Computed values

Formula & Space group & Case & Functional & Computed E_gap [eV] & experimental value \\
\hline
HfVO4 & P4/mmm, tetragonal & at 12 GPa & revPBE & 0.00 & - \\
SnSTe & P3m1, trigonal & - & PBE & 0.00 & - \\
ordered W0.5Mo0.5Se0.5Te1.5 & P3m1, trigonal & -3% biaxial strain in the (0001) plane & HSE06@PBE & 1.02 & - \\
Ba2PCl & R-3m, rhombohedral & -1.5% biaxial strain in the (10-10) plane & BLYP & 1.04 & - \\
InAlO3 & R3c, rhombohedral & +2% biaxial strain in the (0001) plane, other dimensions held & HSE06@PBE & 3.77 & - \\
Cd3S2Se & P3m1, trigonal & - & LDA & 0.57 & - \\
AuCo4GaS8 & F-43m, cubic & - & PBE & 0.50 & - \\
MnCoC2O6 & R-3 & - & AM05 & 0.00 & - \\
CdCl2 & R-3m, rhombohedral & - & HSE06@PBE & 4.78 & band gap = 6.4 eV (single crystal, near-normal-incidence reflectance) \\
MoZrTi2Si4 & Pmmm, orthorhombic & - & WC & 0.00 & - \\
Sb2STe2 & R3m & +2.25% biaxial strain in the (0001) plane & HSE06@PBE & 0.44 & - \\
Sc2InN3 & I4/mmm & +1.5% uniaxial strain along [110] & LDA & 0.47 & - \\
BiTeBr & P63mc, hexagonal & - & r²SCAN+rVV10 & 1.41 & BiTeBr (polar trigonal layered, P3m1): band gap = 0.6 eV (optical spectroscopy) \\
ScNbGa2 & P4/mmm, tetragonal & - & rSCAN & 0.00 & - \\
B2S2Te & I41md, tetragonal & at 4.5 GPa & PBE & 1.83 & - \\
CsNbO3 & Pm-3m & - & HSE06@PBE & 3.07 & - \\